{"compound": "Rb2TeBr4I2", "space_group": "I4/m", "method": "PBEsol", "elastic Debye temperature [K]": 102.0}
{"compound": "LaGe", "space_group": "P21/m", "method": "SevenNet-l3i5 (machine-learned potential)", "highest zone-centre vibration of the computed cell [cm⁻¹]": 148.1}
{"compound": "RbKZn2P2", "space_group": "P-3m1", "method": "PBEsol", "remark": "doubtful", "static dielectric constant": 11.9}
{"compound": "BaGeF", "space_group": "R-3m", "method": "LDA", "density of states within about 0.2 eV of the Fermi level [states/eV per atom]": 0.114}
{"compound": "TiPdAl", "space_group": "P63/mmc", "method": "EAM (force field)", "volume [Å³ per atom]": 17.0}
{"compound": "Bi2STeI2", "space_group": "P3m1", "method": "rVV10", "electron effective mass [electron masses]": 1.66}
{"compound": "VIr2Zn", "space_group": "P4/mmm", "system": "-2% isotropic strain within the (001) plane", "method": "r²SCAN", "lattice constant a [Å]": 2.769, "lattice constant c [Å]": 7.051, "density [g/cm³]": 15.38, "mean distance to the nearest neighbour [Å]": 2.613, "shortest distance from Ir to its first shell of neighbours [Å]": 2.591, "longest distance from Ir to its first shell of neighbours [Å]": 2.769}
{"compound": "IrRh2Pt", "space_group": "I-4m2", "method": "r²SCAN", "remark": "without LO-TO splitting", "highest zone-center phonon [cm⁻¹]": 219}
{"compound": "Au3SF2", "space_group": "Immm", "method": "r2SCAN+D3(BJ)", "remark": "without LO-TO splitting", "highest zone-center phonon [cm⁻¹]": 344}
{"compound": "B35 FeGe", "method": "PBEsol+DMFT", "largest lasting moment of a d shell in the paramagnet [μB]": 1.200, "largest instantaneous moment of a d shell [μB]": 2.017, "mass enhancement of the quasiparticles": 2.945}
{"compound": "chalcopyrite ZnGeN2", "system": "-1% isotropic strain within the (001) plane", "measured": "unstrained ZnGeN2 (Pna21): volume 11.40 Å³/atom (diffraction)", "method": "N12", "volume [Å³ per atom]": 11.1}
{"compound": "ZrFe4Pd", "space_group": "F-43m", "method": "MACE-MPA-0 (machine-learned potential)", "volume [Å³ per atom]": 14.0}
{"compound": "Ge3Si11", "space_group": "R3m", "system": "uniaxially strained by +0.8% along [1-100]", "method": "HSE06", "calculated band gap [eV]": 1.05}
{"compound": "BiY3Se6", "space_group": "Pm", "method": "r2SCAN+D3(BJ)", "remark": "without LO-TO splitting", "highest zone-center phonon [cm⁻¹]": 224}
{"compound": "CdHg2Zn2Se5", "space_group": "R3m", "system": "+2.4% isotropic strain within the (0001) plane", "method": "r²SCAN", "volume [Å³ per atom]": 27.4}
{"compound": "Ga2AlN2As", "space_group": "Cm", "system": "in the unit cell of Ga2AlN2P", "method": "PBEsol", "mean distance to the nearest neighbour [Å]": 1.992, "mean distance from the As site to its 4 nearest neighbours [Å]": 2.357}
{"compound": "Ba2CoPdN", "space_group": "P4/mmm", "method": "r²SCAN", "calculated band gap [eV]": 0.00}
{"compound": "YFe2GeSi", "space_group": "I4mm", "system": "+1.5% biaxial (001) strain at constant perpendicular cell length", "method": "PBEsol", "lowest optical phonon at the zone centre (negative if imaginary) [cm⁻¹]": 137.1}
{"compound": "AgIn2AsSe2", "space_group": "I-4m2", "method": "PBEsol", "elastic constant C44 [GPa]": 22.42, "Poisson's ratio (Hill average)": 0.356, "longitudinal speed of sound in a polycrystal [km/s]": 3.679, "transverse speed of sound in a polycrystal [km/s]": 1.739, "elastic Debye temperature [K]": 192.8}
{"compound": "In4GaAs5", "space_group": "Imm2", "system": "-1% uniaxial strain along [100]", "method": "PBEsol", "lowest optical phonon at the zone centre (negative if imaginary) [cm⁻¹]": 43.92}
{"compound": "Ti3Se", "space_group": "Cmcm", "method": "PBEsol", "volume [Å³ per atom]": 15.8}
{"compound": "LaIr2B2", "space_group": "Fddd", "method": "HSE06", "density of states within about 0.2 eV of the Fermi level [states/eV per atom]": 0.324}
{"compound": "ordered Zr0.5Ti0.5Te2", "space_group": "P2/m", "system": "at p = 1.5 GPa", "method": "HSE06+D3(BJ)", "remark": "without LO-TO splitting", "highest zone-center phonon [cm⁻¹]": 290}
{"compound": "ordered GaAs0.75Sb0.25", "space_group": "Amm2", "method": "PBEsol", "remark": "without LO-TO splitting", "highest zone-center phonon [cm⁻¹]": 257}